Computed values

| Formula | Space group | Case | observed | Theory | Remark | Result |
|---|---|---|---|---|---|---|
| ordered Ba0.5Sr0.5Pb2 | P21/m, monoclinic | 2/2 superlattice | - | DFT (r2SCAN) | - | shear modulus (Hill average) 16.71 GPa; Young's modulus (Hill average) 42.93 GPa; Poisson's ratio (Hill average) 0.284; longitudinal speed of sound in a polycrystal 2.635 km/s; transverse speed of sound in a polycrystal 1.447 km/s; elastic Debye temperature 144.7 K |
| LuHfMnNi2 | Pmmm | 1 + 1 superlattice | - | PET-OMat-S (machine-learned potential) | - | shear modulus (Hill average) 37.92 GPa; Young's modulus (Hill average) 101.8 GPa; Poisson's ratio (Hill average) 0.342; longitudinal speed of sound in a polycrystal 3.846 km/s; transverse speed of sound in a polycrystal 1.885 km/s; elastic Debye temperature 248.3 K |
| NiAs-type SnCu | - | - | a = 4.2, c = 5.1 Å (NiAs type (B8)) | DFT (r2SCAN) | - | lattice constant a 4.143 Å; lattice constant c 5.004 Å; density 8.135 g/cm³; mean distance to the nearest neighbour 2.601 Å; mean distance from Sn to its 6 nearest neighbours 2.700 Å |
| NbS2H | - | freestanding sheet, parallel-stacked bilayer, S on top of H | - | HSE06+D3 | - | calculated band gap 2.76 eV |
| ordered RhAl0.5Ga0.5 | Fm-3m, cubic | 1/1 superlattice | - | PET-MAD-S 1.6 (machine-learned potential) | - | bulk modulus 182 GPa |
| dysprosium trihydride | P63/mmc, hexagonal | - | - | DFT-PBEsol | - | calculated band gap 0.00 eV |
| ordered K0.5Na0.5YbSe2 | P-6m2, hexagonal | 1/1 superlattice | - | revTPSS | 4f levels left out | calculated band gap 2.03 eV |
| Ag6InSn | Cmme, orthorhombic | 2/2 superlattice | - | DFT-PBEsol | - | energy of formation -0.05 eV/atom |
| HfZrCu2SnSiP2 | Pmm2 | 1 + 1 superlattice | - | hybrid DFT (HSE06) | - | energy of formation -0.64 eV/atom |
| ScRuGa | Imma, orthorhombic | - | - | DFT (r2SCAN) | - | density of states within about 0.4 eV of the Fermi level 0.696 states/eV per atom |
| TiCr2 | Fd-3m, cubic | - | - | DFT (r2SCAN) | - | energy of formation 0.08 eV/atom |
| scandium(III) selenide | - | freestanding sheet, parallel-stacked bilayer, Se on top of Sc | - | mTASK | - | electron affinity 4.32 eV |
| CoCuAuNi2 | P4mm, tetragonal | 1/1 superlattice | - | DFT (LDA) | - | net moment 0.48 μB/atom |
| platinum digermanide | Pnnm, orthorhombic | - | volume 17.39 Å³/atom (diffraction) | SG4 | - | volume 17.3 Å³/atom |
| ZrTaV4 | Pmma, orthorhombic | 2/2 superlattice | - | hybrid DFT (HSE06) | doubtful: this method may have relaxed the cell to another structure than the given one | bulk modulus 176 GPa |
| BaNi3 | R-3m | - | - | DFT (r2SCAN) | doubtful: it includes the strain energy of another functional's geometry | energy of formation 0.02 eV/atom |
| Ti4GeB2P | P-6m2, hexagonal | - | - | v2-sregTM | - | calculated band gap 0.00 eV |
| 3R-TaS2 | R3m | - | TaS2 (phase not stated): formation enthalpy -354 kJ/mol (298.15 K) | optB88-vdW | doubtful: it includes the strain energy of another functional's geometry | energy of formation -1.23 eV/atom |
| CeZrS4 | P4/mmm, tetragonal | 1/1 superlattice | - | PET-OMat-S (machine-learned potential) | - | energy of formation -1.52 eV/atom |
| Ce2NiZn3 | Pmm2 | - | - | PET-OMat-S (machine-learned potential) | - | elastic Debye temperature 220.5 K |
| NiAs-type titanium monosulfide | - | - | - | N12 | - | calculated band gap 0.00 eV |
| α-PbO2-type tin dioxide | - | - | SnO2 (rutile, P42/mnm): refractive index 2.006 | SCAN+rVV10 | - | onset of strong absorption (10 per μm) 4.013 eV; reflectance at 589 nm 13.37 %; refractive index at 589 nm 2.151; extinction coefficient at 589 nm 0.053; refractive index at 193 nm 2.267; extinction coefficient at 193 nm 0.644 |
| Y2Ni2Au | Cmmm, orthorhombic | - | - | DFT-PBEsol | - | density of states within about 0.4 eV of the Fermi level 0.728 states/eV per atom |
| CaMgLa2Ga8 | P-4m2, tetragonal | 1/1 superlattice | - | DFT (r2SCAN) | - | energy of formation -0.43 eV/atom |